First-principles data

| Formula | Space group | System | Method | Remark | Average volume per atom [Å^3/atom] | experiment |
|---|---|---|---|---|---|---|
| Cu₃Ti₂ | P4/nmm, no. 129 | (001)-plane biaxial strain: +2.4% | MACE-MPA-0 (machine-learned potential) | - | 14.2 | unstrained Cu3Ti2 (P4/nmm): volume 13.67 Å³/atom (diffraction) |
| Se₅Ta | Cmcm, no. 63 | external pressure of 4.5 GPa | r2SCAN+D3(BJ)-ATM | - | 21.5 | - |
| CoInPd₄ | Pm, no. 6 | - | MACE-MPA-0 (machine-learned potential) | - | 15.7 | - |
| C₈H₁₀ClNO | P1̄, no. 2 | - | r2SCAN+D3(BJ)-ATM | - | 9.2 | - |
| C₈H₁₄O₆S₂ | P1̄, no. 2 | - | PBEsol+D3 | - | 8.4 | volume 9.25 Å³/atom (120 K, diffraction) |
| GeSi₅ | P2/c, no. 13 | (001)-plane biaxial strain: +3% | Tersoff (force field) | - | 21.0 | - |
| GeC | P3m1 | at 10 GPa | PET-OMat-S (machine-learned potential) | - | 11.5 | - |
| MoSi₄Ta₅ | P4/m, no. 83 | - | PET-OMat-S (machine-learned potential) | - | 15.6 | - |
| PtRh₆ | C2/m, no. 12 | - | GFN1-xTB (tight binding) | - | 14.8 | - |
| HfCo3B2 | P6/mmm | - | r2SCAN+rVV10 | - | 10.0 | volume 10.27 Å³/atom (diffraction) |
| Ca₂IrO₆Zn | C2/m, no. 12 | - | PBEsol | - | 11.6 | - |
| AgAl7 | Fm-3m | - | vdW-DF | - | 17.4 | - |
| GaCoF6 | R-3 | +0.75% uniaxial strain along [0001] | CHGNet 0.3.0 (machine-learned potential) | - | 12.4 | - |
| Ti6Zn2C | Fm-3m | - | r²SCAN | - | 15.2 | - |
| Ba6Ni5O15 | R32 | at 3 GPa | MACE-MPA-0 (machine-learned potential) | - | 14.0 | - |
| Cu₃Hg₅ | P4/mmm, no. 123 | - | GAM | doubtful: it relaxed to a cell whose proportions differ from the given one's by over 8% | 20.4 | - |